Within PBEsol, Sb substituting for Cr in Li2CrF6 [P42/mnm] (1 in 4) is found to have a lattice parameter a of 4.610 Å, a c of 8.971 Å, a mean dopant–neighbour distance over the 6 closest atoms of 1.908 Å and a relative change in volume per atom of 2.906 %.
Mg3ZnO4 [C2/m] was studied in r²SCAN, where its lattice parameter a equals 9.884 Å, its b equals 2.983 Å and its c equals 5.162 Å.
Substitutional silicon on the arsenic site (Si_{As}) in Al3AsInPSb2 [Pmm2] (1 in 4) was studied in r²SCAN, where its lattice parameter a equals 4.236 Å, its b equals 8.382 Å, its c equals 6.005 Å, its mean dopant–neighbour distance over the 4 closest atoms equals 2.477 Å and its relative change in volume per atom equals -0.016 %.
the lanthanum copper antimonide LaCuSb2 [P4/nmm] was studied in PBE, where its lattice parameter a equals 4.404 Å, its c equals 10.39 Å, its calculated density equals 7.350 g/cm³, its average nearest-neighbor distance equals 2.943 Å and its shortest interatomic distance equals 2.687 Å. As measured, it has a = 4.367, c = 10.373 Å (295 K, powder XRD with Si standard).
Within r²SCAN, a substitutional silicon dopant (Si_{C}) in cubic diamond (carbon) (1 in 32) is found to have a lattice parameter a of 3.622 Å, a mean dopant–neighbour distance over the 4 closest atoms of 1.744 Å and a relative change in volume per atom of 5.057 %.
Substitutional gallium on the cadmium site (Ga_{Cd}) in CaCdSSe [Pmm2] (12.5% Ga) was studied in PBE, where its lattice parameter a equals 4.399 Å, its b equals 4.468 Å, its c equals 6.184 Å, its mean dopant–neighbour distance over the 4 closest atoms equals 2.524 Å and its relative change in volume per atom equals -0.404 %.
Within PBEsol, the scandium gallium nitride Sc6GaN7 [Immm] is found to have a lattice parameter a of 3.142 Å, a b of 4.467 Å and a c of 21.89 Å.
Substitutional phosphorus on the boron site (P_{B}) in orthorhombic osmium diboride (1 in 16) was studied in PBE, where its lattice parameter a equals 2.958 Å, its b equals 4.765 Å, its c equals 4.104 Å, its mean dopant–neighbour distance over the 3 closest atoms equals 2.124 Å and its relative change in volume per atom equals 3.965 %.
Substitutional silver on the lead site (Ag_{Pb}) in altaite (lead telluride) (1 in 16) was studied in r²SCAN, where its lattice parameter a equals 6.489 Å, its mean dopant–neighbour distance over the 6 closest atoms equals 3.150 Å and its relative change in volume per atom equals -2.182 %.
the zirconium tantalum carbide ZrTaC2 [P4/mmm] was studied in PBEsol, where its lattice parameter a equals 3.218 Å and its c equals 4.538 Å.
Within rev-vdW-DF2, Se substituting for N (site 2 of 4) in SbBN2 [P3m1] (25% Se) is found to have a lattice parameter a of 2.817 Å, a c of 16.28 Å and a mean dopant–neighbour distance over the 3 closest atoms of 2.817 Å.
wurtzite ZnTe [P63mc] was studied in PBE, where its lattice parameter a equals 4.348 Å, its c equals 7.154 Å, its calculated density equals 5.472 g/cm³, its average nearest-neighbor distance equals 2.668 Å and its shortest interatomic distance equals 2.668 Å. In experiments on it, a = 4.31, c = 7.09 Å (wurtzite, 298 K). In experiments on ZnTe (zincblende, F-43m), the density is 5.64 g/cm³.
Within PBEsol, the sodium lithium aluminum oxide NaLiAl2O4 [C2/m] is found to have a lattice parameter a of 10.23 Å, a b of 2.844 Å, a c of 4.937 Å, a calculated density of 3.462 g/cm³, an average nearest-neighbor distance of 1.988 Å and an angle β between the conventional lattice vectors a and c of 98.95 deg.
Within PBEsol, substitutional yttrium on the hafnium site (Y_{Hf}) in hafnium tin oxide HfSnO4 [Cmmm] (under -0.8% of biaxial strain in the (010) plane ({110} on the underlying tetragonal axes), 1 in 4) is found to have a lattice parameter a of 6.720 Å, a b of 6.962 Å, a c of 3.169 Å, a mean dopant–neighbour distance over the 6 closest atoms of 2.187 Å and a relative change in volume per atom of 1.525 %.
Cd3Zn3S4Se2 [P3m1] was studied in PBEsol, where its lattice parameter a equals 4.002 Å and its c equals 19.89 Å.
Within r²SCAN, substitutional hafnium on the thorium site (Hf_{Th}) (16-fold site) in PuNi3-type Fe3Th (16.7% Hf) is found to have a lattice parameter a of 5.146 Å, a c of 25.10 Å, a mean dopant–neighbour distance over the 16 closest atoms of 3.071 Å and a relative change in volume per atom of -2.435 %.
K2NiAs2 [Cmcm] was studied in PBEsol, where its lattice parameter a equals 6.532 Å, its b equals 13.83 Å, its c equals 5.700 Å, its calculated density equals 3.699 g/cm³, its average nearest-neighbor distance equals 2.710 Å and its mean Ni–neighbor distance (4 nearest neighbors) equals 2.337 Å. Experiment gives it a = 6.606, b = 13.867, c = 5.745 Å (diffraction, on the paper's own axes).
Within PBEsol, substitutional hafnium on the lutetium site (Hf_{Lu}) in lutetium cadmium sulfide Lu2CdS4 [I4_1/amd] (1 in 8) is found to have a lattice parameter a of 7.721 Å, a c of 10.89 Å, a mean dopant–neighbour distance over the 6 closest atoms of 2.552 Å and a relative change in volume per atom of -1.170 %.
An atomically thin sheet of chromium silicon telluride was studied in r²SCAN, where its lattice parameter a equals 6.832 Å and its out-of-plane distance between the outermost atoms equals 3.458 Å.
Within PBEsol, C3MoSi2 [P3m1] is found to have a lattice parameter a of 3.096 Å and a c of 16.02 Å.
Na2GaAlO4 [Pc] was studied in PBEsol, where its lattice parameter a equals 5.272 Å, its b equals 7.109 Å and its c equals 5.470 Å.
Within rev-vdW-DF2, substitutional aluminum on the molybdenum site (Al_{Mo}) in ordered W0.5Mo0.5Te2 [P-6m2] (1 in 4) is found to have a lattice parameter a of 3.572 Å, a c of 14.03 Å, a mean dopant–neighbour distance over the 6 closest atoms of 2.796 Å and a relative change in volume per atom of 1.775 %.
Within r²SCAN, substitutional tungsten on the bismuth site (W_{Bi}) in platinum bismuth telluride PtBiTe [P2_13] (12.5% W) is found to have a lattice parameter a of 6.707 Å, a mean dopant–neighbour distance over the 4 closest atoms of 2.537 Å and a relative change in volume per atom of -0.826 %.
the indium gallium selenide InGaSe3 [R3c] was studied in PBE, where its lattice parameter a equals 6.806 Å, its c equals 18.34 Å, its calculated density equals 5.709 g/cm³, its average nearest-neighbor distance equals 2.576 Å and its shortest interatomic distance equals 2.539 Å.
orthorhombic PdSn was studied in r²SCAN, where its lattice parameter a equals 6.155 Å, its b equals 3.918 Å, its c equals 6.476 Å, its calculated density equals 9.576 g/cm³, its average nearest-neighbor distance equals 2.668 Å and its shortest interatomic distance equals 2.668 Å. Measurements on it find a = 6.13, b = 3.87, c = 6.32 Å (diffraction, on the paper's own axes).
Substitutional hydrogen on the nitrogen site (H_{N}) (next to 1 Hf and 5 Zr) in hafnium zirconium nitride HfZr2N3 [I4/mmm] (1 in 15) was studied in r²SCAN, where its lattice parameter a equals 3.220 Å, its c equals 13.74 Å, its mean dopant–neighbour distance over the 6 closest atoms equals 2.275 Å and its relative change in volume per atom equals -0.138 %.
Within PBEsol, substitutional phosphorus on the silicon site (P_{Si}) in C3GeSi4 [P-43m] (6.25% P) is found to have a lattice parameter a of 4.656 Å, a mean dopant–neighbour distance over the 4 closest atoms of 1.965 Å and a relative change in volume per atom of -0.538 %.
Within PBEsol, β-diniobium nitride [P-31m] is found to have a lattice parameter a of 5.259 Å, a c of 4.950 Å, a calculated density of 8.397 g/cm³, an average nearest-neighbor distance of 2.145 Å and a mean Nb–neighbor distance (3 nearest neighbors) of 2.147 Å. When Nb2N (P-31m) is measured, a = 5.267, c = 4.988 Å (β). When Nb2N (hexagonal close-packed, P63/mmc) is measured, the density is 8.08 g/cm³ (pycnometry).
Within r²SCAN, substitutional sulfur on the carbon site (S_{C}) in CSi3 [R-3m] (1 in 8) is found to have a lattice parameter a of 3.504 Å, a c of 34.93 Å and a relative change in volume per atom of 4.476 %.
Sb substituting for V in TiVO4 [P-421m] (1 in 4) was studied in PBEsol, where its lattice parameter a equals 4.591 Å, its c equals 5.877 Å, its mean dopant–neighbour distance over the 6 closest atoms equals 1.992 Å and its relative change in volume per atom equals 3.152 %.
Substitutional titanium on the indium site (Ti_{In}) (3-fold site) in CIn2S [P3m1] (under +1% of biaxial strain in the (0001) plane (on the ordered crystal's own axes), 5.56% Ti) was studied in PBEsol, where its lattice parameter a equals 3.828 Å, its c equals 6.561 Å, its mean dopant–neighbour distance over the 3 closest atoms equals 2.081 Å and its relative change in volume per atom equals -0.441 %.
Substitutional tellurium on the selenium site (Te_{Se}) (site 2 of 3) in ordered TiS0.5Se1.5 [P3m1] (1 in 12) was studied in PBE+D3(BJ), where its lattice parameter a equals 3.452 Å, its c equals 11.73 Å, its mean dopant–neighbour distance over the 3 closest atoms equals 2.744 Å and its relative change in volume per atom equals 1.580 %.